Computed values

crystal, space group, case, method, remark, result, experimental value
B2 AlCo, -, -, revPBE, -, average DOS within approximately ±0.2 eV of the Fermi level 0.441 states/eV per atom; Fermi velocity averaged over the Fermi surface 2.741 10⁵ m/s, -
CrSe, P63/mmc, -, r²SCAN, not the ground state, average DOS within approximately ±0.2 eV of the Fermi level 0.460 states/eV per atom; Fermi velocity averaged over the Fermi surface 3.770 10⁵ m/s; spin polarisation near the Fermi level 37.82 %; largest atomic spin magnetic moment 3.647 μ_B, "ordered moment 2.9 μB (powder, for Cr, in the basal plane, neutron diffraction)"
Heusler InMgNi2, -, -, PBE, -, average DOS within approximately ±0.2 eV of the Fermi level 0.585 states/eV per atom; Fermi velocity averaged over the Fermi surface 5.844 10⁵ m/s; Voigt–Reuss–Hill shear modulus 36.58 GPa; polycrystalline Young's modulus (Hill) 98.31 GPa; elastic tensor component C11 120.2 GPa; elastic tensor component C12 97.33 GPa, -
InCuAuCo, F-43m, -3.6% biaxial strain in the (110) plane, PBE, -, average DOS within approximately ±0.2 eV of the Fermi level 0.625 states/eV per atom; Fermi velocity averaged over the Fermi surface 4.720 10⁵ m/s; spin polarisation near the Fermi level -18.29 %; largest atomic spin magnetic moment 0.404 μ_B, -
Pd2BaPSb, P4mm, on the lattice of BaPd2PAs, rVV10, -, average DOS within approximately ±0.2 eV of the Fermi level 0.397 states/eV per atom, -
GaLi2, P-62m, -, LDA, doubtful, average DOS within approximately ±0.2 eV of the Fermi level 0.287 states/eV per atom, -
Ni6ZrHf, P-6m2, +1% uniaxial strain along [11-20], PBEsol, -, average DOS within approximately ±0.2 eV of the Fermi level 0.272 states/eV per atom, -
VMoN2, Pmm2, -, WC, -, average DOS within approximately ±0.2 eV of the Fermi level 0.473 states/eV per atom; Fermi velocity averaged over the Fermi surface 3.790 10⁵ m/s, -
MoAl, Cmmm, +1.5% uniaxial strain along [100], PBEsol, -, average DOS within approximately ±0.2 eV of the Fermi level 0.592 states/eV per atom; longitudinal stress in uniaxial tension (+) or compression (−) 2.799 GPa, -
Co2AgAl, P-6m2, -, MS2, -, average DOS within approximately ±0.2 eV of the Fermi level 0.509 states/eV per atom; Fermi velocity averaged over the Fermi surface 3.993 10⁵ m/s; spin polarisation near the Fermi level -26.73 %; largest atomic spin magnetic moment 1.517 μ_B, -
ZrHfSe2Te2, P2/m, on the lattice of HfPtSe2Te2, rev-vdW-DF2, -, average DOS within approximately ±0.2 eV of the Fermi level 0.234 states/eV per atom, -
MoReSSe3, P3m1, -, PBE+D3(BJ), -, average DOS within approximately ±0.2 eV of the Fermi level 0.457 states/eV per atom, -
L10 ZnNi, P4/mmm, -, LDA, -, average DOS within approximately ±0.2 eV of the Fermi level 0.278 states/eV per atom; Fermi velocity averaged over the Fermi surface 8.133 10⁵ m/s, -
CaCu5-type Co5Gd, -, -1.5% uniaxial strain along [0001], PBE, -, average DOS within approximately ±0.2 eV of the Fermi level 1.684 states/eV per atom; spin polarisation near the Fermi level -78.39 %; largest atomic spin magnetic moment 6.635 μ_B; strain energy 1.711 meV per atom; longitudinal stress in uniaxial tension (+) or compression (−) -2.579 GPa, -
NiPtRu2, P4/mmm, +2.4% uniaxial strain along [100], r2SCAN+rVV10, -, average DOS within approximately ±0.2 eV of the Fermi level 1.527 states/eV per atom; Fermi velocity averaged over the Fermi surface 3.309 10⁵ m/s, -
BiCuOTe, P4/nmm, +1% biaxial strain in the (001) plane, LDA, -, average DOS within approximately ±0.2 eV of the Fermi level 0.102 states/eV per atom, -
GaAu2Ag, F-43m, -, PBE, -, average DOS within approximately ±0.2 eV of the Fermi level 0.354 states/eV per atom; Fermi velocity averaged over the Fermi surface 9.235 10⁵ m/s, -
CuGaInO4, R3m, -, PBE, -, average DOS within approximately ±0.2 eV of the Fermi level 0.300 states/eV per atom; spin polarisation near the Fermi level -88.51 %; largest atomic spin magnetic moment 0.617 μ_B, -
NaGe, Fd-3m, -, PBEsol, doubtful, average DOS within approximately ±0.2 eV of the Fermi level 0.354 states/eV per atom, -
LiMg2Pt, Fm-3m, -0.5% biaxial strain in the (001) plane, PBEsol, -, average DOS within approximately ±0.2 eV of the Fermi level 0.364 states/eV per atom; Fermi velocity averaged over the Fermi surface 8.141 10⁵ m/s; strain energy 0.191 meV per atom; avg. in-plane stress (+ = tension) -0.356 GPa, -
ScTiLa2O6, P4/mmm, -, revPBE, -, average DOS within approximately ±0.2 eV of the Fermi level 0.384 states/eV per atom, -
HfWS2Se2, P3m1, -, PBE+D3(BJ), -, average DOS within approximately ±0.2 eV of the Fermi level 0.167 states/eV per atom, -
Ag2CuSn, P3m1, -, PBEsol, -, average DOS within approximately ±0.2 eV of the Fermi level 0.310 states/eV per atom; Fermi velocity averaged over the Fermi surface 10.50 10⁵ m/s, -
K2InAs, P63/mmc, on the lattice of K2NaAs, LAK, -, average DOS within approximately ±0.2 eV of the Fermi level 0.390 states/eV per atom, -
Ag5Ti3, P4/mmm, -, PBEsol, -, average DOS within approximately ±0.2 eV of the Fermi level 0.811 states/eV per atom; spin polarisation near the Fermi level 2.32 %; largest atomic spin magnetic moment 0.431 μ_B, -
ZnSiN2, P-6m2, -, r2SCAN+D3(BJ), -, average DOS within approximately ±0.2 eV of the Fermi level 0.255 states/eV per atom; Fermi velocity averaged over the Fermi surface 5.200 10⁵ m/s, -
SnAuMgAg, F-43m, at 3 GPa, r²SCAN, -, average DOS within approximately ±0.2 eV of the Fermi level 0.270 states/eV per atom; Fermi velocity averaged over the Fermi surface 9.160 10⁵ m/s, -
Na3SbAs2Cl2, Fmm2, at 3 GPa, r²SCAN, -, average DOS within approximately ±0.2 eV of the Fermi level 0.309 states/eV per atom, -
TaFeTe4, P2/m, -, PBE, -, average DOS within approximately ±0.2 eV of the Fermi level 0.507 states/eV per atom; spin polarisation near the Fermi level -35.89 %; largest atomic spin magnetic moment 0.870 μ_B, -
Ni6CoMn, R-3m, -, r²SCAN, -, average DOS within approximately ±0.2 eV of the Fermi level 1.073 states/eV per atom; spin polarisation near the Fermi level -73.20 %; largest atomic spin magnetic moment 3.475 μ_B, -
W4Ta3, R3, +3% shear strain between [1-100] and [11-20], r²SCAN, -, average DOS within approximately ±0.2 eV of the Fermi level 0.642 states/eV per atom, -
PdSn, Pnma, -, PBEsol, -, average DOS within approximately ±0.2 eV of the Fermi level 0.234 states/eV per atom, -